DFT results

Task: estimate the r²SCAN+U+rVV10 result for CoMoTeO6 (space group P21212).
Answer: E_exfol 34.2 meV/Å² and exfoliation energy per unit area without the van der Waals term 14.89 meV/Å²

Task: estimate the r2SCAN result for O7Sr3Zr2 (space group Cmc2_1).
Answer: D_calc 5.21 g/cm³, E_compound − E_competing phases 7 meV per atom and cohesive energy of the solid 6.54 eV atom⁻¹

Q: What does r²SCAN+rVV10 give for Sn4TeSe3 (space group Pmn21)?
A: The D_calc is 5.97 g/cm³, the E_compound − E_competing phases is 49 meV per atom and the cohesive energy of the solid is 3.41 eV atom⁻¹.

Task: estimate the r2SCAN result for Fe5B6 (space group Cmmm).
Answer: total magnetic moment per atom 0.8 μB per atom

Task: estimate the r2SCAN result for InMg2N4Sb (space group Pmn2_1).
Answer: CBM effective mass 0.18 m0

Q: What does r2SCAN give for C3Cr2Nb2 (space group C2/m)?
A: The total magnetic moment per atom is 0.0 μB per atom.

Q: What does PBEsol give for Sc5ZrN4 (space group Cm)?
A: The E_form is -1.7 eV atom⁻¹.

Q: What does RPBE give for the (111) surface of L12 Ni3Ge (space group Pm-3m)?
A: The E_ads(H) from RPBE is -0.77 eV, the E_ads(S) from RPBE is -1.485 eV and the hydrogen adsorption energy minus sulfur adsorption energy calculated with the RPBE functional is 0.72 eV.

Experiment gives Ca2ZnN2 (I4/mmm) a volume of 16.26 Å³/atom (diffraction).
Q: What does r2SCAN give for Ca2ZnN2 (space group I4/mmm)?
A: The atomic volume is 16 Å^3/atom.

Task: estimate the r2SCAN result for CuSb2As (space group P4mm).
Answer: atomic volume 22 Å^3/atom

Task: estimate the r2SCAN result for N2Sn3Sr9 (space group P-3m1).
Answer: largest local moment 0.02 μ_B, magnetization 0.02 T and spin polarization ratio at the Fermi energy (absolute value) 25 %

Task: estimate the a hydrogen-like model (on r²SCAN+rVV10's band mass) result for interstitial Li in Ag2CdGeTe3Se (space group Cm) (remark: a hydrogen-like estimate).
Answer: donor transition level below the conduction band minimum 0.01 eV and depth of the defect's deepest level from the nearer band edge 0.01 eV

Task: estimate the r²SCAN+U result for Ba16Co15FeO48 (space group P1) (remark: the magnetic order is undecided).
Answer: largest local moment 2.57 μ_B, magnetization 0.01 T and energy of the lowest non-ferromagnetic order relative to the ferromagnetic state -4 meV per magnetic atom

Measurements on MgNb2O6 (Pbcn) find an optical gap of 4.2 eV (single crystal, 15 K, optical absorption edge).
Q: What does r2SCAN give for MgNb2O6 (space group P2_1/c)?
A: The calculated Eg is 3.8 eV.

Q: What does r2SCAN give for Pd12Au3Sb (space group Im-3m)?
A: The total magnetic moment per atom is 0.0 μB per atom.

Q: What does r2SCAN give for Cl7SeV3 (space group P6_3mc)?
A: The largest local moment is 1.74 μ_B, the magnetization is 0.00 T and the energy of the lowest non-ferromagnetic order relative to the ferromagnetic state is -3 meV per magnetic atom.

Q: What does HSE06 give for a neutral O vacancy in scheelite-type YAsO4 (space group I41/a)?
A: The total magnetic moment change ΔM upon vacancy formation is 0.00 μ_B.

Task: estimate the r2SCAN result for Ce5Hf2O12 (space group C2/m).
Answer: E_form -3.8 eV atom⁻¹

Q: What does RPA on RPBE's orbitals, for r²SCAN+rVV10's lowest face give for rock-salt MgO?
A: The surface formation energy calculated within the random-phase approximation (RPA) is 1.05 J/m2.

Q: What does r²SCAN+U+rVV10 give for a (021)-oriented O6PdV2 surface (space group C2/c)?
A: The valence band maximum below the vacuum level is 6.7 eV.

Q: What does r2SCAN give for Sn2Zr (space group Fddd)?
A: The E_form is -0.4 eV atom⁻¹.

Q: What does r²SCAN+rVV10 give for Cu2GeHgS3Te (space group Cm)?
A: The E_form is -0.3 eV atom⁻¹.

Q: What does r2SCAN give for CdGeN2 (space group I-42d)?
A: The E_form is -0.1 eV atom⁻¹.

Task: estimate the r2SCAN result for AsCaNi (space group I4_1md).
Answer: compression modulus 86 GPa